| Formula | Space group | experimental value | Theory | Remark | Result |
|---|---|---|---|---|---|
| NaKS2O5 | P21/m | - | DFT-r2SCAN | - | volume 17.9 Å³/atom |
| InB4PSb3As | P1 | - | DFT-r2SCAN | - | volume 18.2 Å³/atom |
| RhY2Mg | P4/mmm | - | DFT-r2SCAN | - | density 5.277 g/cm³; mean distance to the nearest neighbour 3.067 Å; lattice constant a 3.506 Å; lattice constant c 7.809 Å; mean distance from the Rh site to its 8 nearest neighbours 2.968 Å |
| Cu4IrNb | F-43m | - | DFT-r2SCAN | doubtful | electron-phonon coupling constant λ 0.095; electrons' mean free path at 300 K 17.44 nm |
| IrLiO2 | R-3m | - | r²SCAN+D3(BJ) | - | lowest optical phonon at the zone centre (negative if imaginary) 73.41 cm⁻¹; mean electronic relative permittivity 5.873; long-wavelength refractive index (mean over directions) 2.424; birefringence (extraordinary less ordinary index) -0.684 |
| V2ZrS3Se3 | P3m1 | - | r²SCAN+D3(BJ) | - | formation energy -1.19 eV/atom |
| CaZn2PI3 | Pm | - | DFT-HSE06 | - | theoretical smallest direct gap 3.357 eV |
| MoO3-II | P21/m | MoO3 (orthorhombic alpha-MoO3, Pnma): smallest direct gap 3.2 eV (nanostructure, diffuse reflectance spectroscopy) | HISS+SOC | - | theoretical smallest direct gap 4.937 eV |